DFT results

[vdW-DF3-opt2] gamma-nickel orthosilicate: μ_spin(Ni) = 1.54 μ_B [measured: Ni2SiO4 (Pnma): ordered moment = 2.03 μB (for Ni, 2 K, neutron powder diffraction)]
[PBE] cadmium chromium sulfide thiospinel: calculated band-gap energy = 0.5 eV [measured: optical gap = 1.57 eV (spinel, absorption edge)]
[r2SCAN+rVV10] Ca2AlNbO6 (space group P21/c): static dielectric constant = 22 [measured: static permittivity = 27 (ceramic, at 7.02 GHz)]
[BLYP] β-pyrochlore Os2KO6: lattice parameter a = 10.284 Å [measured: a = 10.099 Å (β-pyrochlore)]
[rVV10] Mo5Ge3 (space group P6_3/mcm): lattice parameter a = 7.503 Å, length of lattice vector c = 5.187 Å
[PBE0] FeB-type NiY: volume = 20 Å3/atom [measured: volume = 20.34 Å³/atom (diffraction)]
[HSE06, corrected for spin-orbit coupling] PbCu2O2 (space group C2/c): calculated lowest direct bandgap = 1.81 eV [measured: band gap = 1.7 eV (powder, optical measurement)]
[B3LYP] columbite cobalt niobate: calculated lowest direct bandgap = 4.04 eV
[LDA] trippkeite copper(II) metaarsenite: μ_spin(Cu) = 0.59 μ_B
[LDA] BaMnF4 (barium manganese fluoride) (space group Cmc2_1): bulk modulus = 63 GPa
[RPA] Heusler MnRu2Si, at the r²SCAN equilibrium geometry: energy required to separate the solid into free neutral atoms = 5.49 eV per atom
[SCAN] Ag2KPS4 (space group I-42m): lattice parameter a = 6.597 Å, length of lattice vector c = 8.238 Å [measured: a = 6.647, c = 8.169 Å (diffraction)]
[LC-ωPBE] BiTl2P2S7 (space group C2/c), r2SCAN+rVV10 optimized structure: calculated band-gap energy = 7.3 eV
[r2SCAN] Heusler SnVNi2: E_f = -0.1 eV per atom
[BEEF-vdW] orthorhombic calcium metagermanate perovskite: G_iso = 97.9 GPa, isotropic modulus of elasticity E = 243 GPa, Poisson's ratio (polycrystalline average) = 0.243, C11 = 277 GPa, C12 = 99.2 GPa, C13 = 87.7 GPa [measured: shear modulus = 109.5 GPa (ultrasonic interferometry with synchrotron X-rays)]
[revPBE] Fe3Al (space group Fm-3m): μ_spin(Fe) = 2.44 μ_B [measured: ordered moment = 1.5 μB (for Fe)]
[rev-vdW-DF2] Bi2ZnB2O7 (space group Pba2): G_iso = 46.3 GPa, isotropic modulus of elasticity E = 120 GPa, Poisson's ratio (polycrystalline average) = 0.301, C11 = 169 GPa, C12 = 67.2 GPa, C13 = 68.5 GPa
[BEEF-vdW] Cr2SiO4 (chromium(II) orthosilicate) (space group Fddd): volume = 11 Å3/atom [measured: volume = 10.89 Å³/atom (diffraction)]
[BLYP] FeSiO3 (space group Pbca): volume = 13 Å3/atom [measured: volume = 10.94 Å³/atom (297 K, diffraction)]
[PBE] fcc Ir (space group Fm-3m): C33 = 586 GPa, C44 = 256 GPa, C66 = 256 GPa [measured: C44 = 256 GPa (single crystal, 300 K)]
[rVV10] gurimite (barium orthovanadate) (remark: without LO-TO splitting): maximum zone-center phonon frequency (no LO-TO splitting) = 833 cm⁻¹
[optB86b-vdW] YbB6 (space group Pm-3m): volume = 10 Å3/atom
[BLYP] MnP-type palladium monogermanide (space group Pnma): E_f = -0.3 eV per atom
[PBE] Tl2Te3 (space group Cc): E_f = -0.2 eV per atom [measured: Tl2Te3 (C2/c): formation enthalpy = -90.2 kJ/mol (at 298 K, by electromotive force measurements)]